Q: What does SevenNet-l3i5 (machine-learned potential) give for ordered CdTe0.5S0.5 (P4/mmm)?
A: The compression modulus is 62 GPa.

Q: What does MACE-MPA-0 (machine-learned potential) give for IrMnS4 (P2_1/c)?
A: The compression modulus is 176 GPa.

Task: estimate the SevenNet-l3i5 (machine-learned potential) result for NiPdSi2 (P21/m).
Answer: compression modulus 156 GPa

Task: estimate the DFT-r2SCAN result for Ga2AsSb (P3m1).
Answer: compression modulus 59 GPa

Task: estimate the DFT (LDA) result for CuTa (P-6m2).
Answer: compression modulus 189 GPa

Q: What does MACE-MPA-0 (machine-learned potential) give for Co2FeMn (P4/mmm)?
A: The compression modulus is 193 GPa.

Q: What does DFT-PBEsol give for B2 FeCo (Pm-3m)?
A: The compression modulus is 225 GPa.
In experiments on it, the bulk modulus is 188 GPa (300 K).

Q: What does PET-MAD-S 1.6 (machine-learned potential) give for fluorite-type bismuth tetroxide?
A: The compression modulus is 111 GPa.

Task: estimate the SevenNet-0 (machine-learned potential) result for ordered Mg0.2Zn0.8O (I-4m2).
Answer: compression modulus 126 GPa

Task: estimate the GFN1-xTB (tight binding) result for Ga5P3AsSb (Cm).
Answer: compression modulus 63 GPa

Q: What does DFT-PBEsol give for AsB3PSb (Cm)?
A: The compression modulus is 135 GPa.

Q: What does DFT-r2SCAN give for TaWC (P3m1)?
A: The compression modulus is 300 GPa.

Task: estimate the BLYP result for WRu3 (Pm-3m).
Answer: compression modulus 273 GPa

Task: estimate the DFT-PBEsol result for hexagonal diamond elemental silicon (P6_3/mmc).
Answer: compression modulus 93 GPa
Experiment gives Si (diamond, Fd-3m) a bulk modulus of 98 GPa.

Task: estimate the MACE-MPA-0+D3(BJ) (machine-learned potential) result for Hf3SiO8 (P-43m).
Answer: compression modulus 246 GPa

Task: estimate the MACE-MPA-0 (machine-learned potential) result for CoSi2V (P2_1).
Answer: compression modulus 190 GPa